First-principles data

Within MACE-MPA-0 (machine-learned potential), BiIn3O6 (R3) (remark: without LO-TO splitting) is found to have a top optical phonon of 543 cm-1. Within r²SCAN, InGaS3 (C2/m) is found to have a volume of 21.5 Å³/atom. Within LDA, ScIn3N4 (Cm) is found to have a mean distance from the Sc site to its 4 nearest neighbours of 2.084 Å. Within PBE, In6AlGaS8 (Amm2) (-1.2% biaxial strain in the (010) plane) is found to have an energy relative to the unstrained cell of 1.316 meV/atom and a mean in-plane stress, positive in tension of -0.620 GPa. Within PBE, LaY5O9 (Cm) (+0.8% biaxial strain in the (001) plane) is found to have a volume of 14.6 Å³/atom. Within LDA, MnPd2 (Pnma) (+1.5% uniaxial strain along [001]) is found to have a density of states within about 0.4 eV of the Fermi level of 0.629 states/eV per atom and a largest spin moment on one atom of 3.628 μB. As measured, unstrained MnPd2 (orthorhombic, Pnma) has an ordered moment of 4 μB (powder, for Mn, sample with 32 at% Mn, neutron diffraction). Co3NiSi8 (C2/m) (+1% biaxial strain in the (001) plane) was studied in PBEsol, where its density of states within about 0.4 eV of the Fermi level equals 0.269 states/eV per atom, its energy relative to the unstrained cell equals 2.191 meV/atom and its mean in-plane stress, positive in tension equals 2.728 GPa. Within MACE-MPA-0 (machine-learned potential), Cu2AlGaO4 (P-3m1) (-3% biaxial strain in the (0001) plane, other dimensions held) is found to have an energy relative to the unstrained cell of 20.47 meV/atom and a mean in-plane stress, positive in tension of -11.02 GPa. Within WC, TaNbP2 (P1) (remark: doubtful: it includes the strain energy of another functional's geometry) is found to have an energy relative to the C2 order of -0.248 meV/atom. Ge2ZrSnO6 (P4/mmm) was studied in PBE (remark: doubtful), where its hole mass (harmonic mean over directions) equals 1.569 m_e. Within MACE-MPA-0 (machine-learned potential), MgCd6O7 (C2/m) is found to have an energy of formation of -1.37 eV/atom. Within MACE-MPA-0 (machine-learned potential), Sc2InGaO6 (R3) is found to have a volume of 11.8 Å³/atom. Within LDA, a freestanding sheet of MnFeBr4 (+4% uniaxial strain in its plane, at right angles to a shortest lattice vector) is found to have a work function of 5.59 eV. Within PBE, GaAl4P5 (Imm2) (-0.5% uniaxial strain along [010]) (remark: doubtful) is found to have a mean electron mass of 0.34 m_e. Co3Ru2PtSi3 (Amm2) (on the lattice of Pd3Ru2PtSi3) was studied in PBEsol, where its net moment equals 0.51 μB/atom. Cs2Zn3N2Te (P6/mmm) was studied in SevenNet-l3i5 (machine-learned potential) (remark: without LO-TO splitting), where its top optical phonon equals 696 cm-1. MnCoB2 (Pmn21) was studied in PBE, where its net moment equals 0.49 μB/atom. In the lab, Co0.5Mn0.5B (alloy, Pnma) shows a saturation moment per atom of 0.4245 μB (VSM). Au2AgSn (Amm2) (+3% uniaxial strain along [001]) was studied in PBEsol, where its lattice constant a equals 4.717 Å, its lattice constant b equals 5.839 Å, its lattice constant c equals 10.73 Å, its density equals 13.94 g/cm³, its mean distance to the nearest neighbour equals 2.898 Å and its shortest distance from Au to its first shell of neighbours equals 2.887 Å. Within optB88-vdW, NiSc2SnO6 (P-6m2) is found to have a volume of 12.2 Å³/atom. Cu2InGaO4 (P-6m2) (-0.75% uniaxial strain along [0001]) was studied in SevenNet-l3i5+D3(BJ) (machine-learned potential), where its energy relative to the unstrained cell equals 0.714 meV/atom and its uniaxial stress, positive in tension equals -2.440 GPa. VW3 (Cmmm) (+1.6% biaxial strain in the (010) plane) was studied in PET-OMAD-S (machine-learned potential), where its volume equals 15.3 Å³/atom. TlInZr2O6 (Amm2) was studied in PBEsol, where its energy of formation equals -2.32 eV/atom. Within PBEsol, LaBiAl2O6 (P4/nbm) is found to have an energy of formation of -2.77 eV/atom. Within HSE06, LuOH (Fddd) (at 9 GPa) is found to have a computed band gap of 3.22 eV.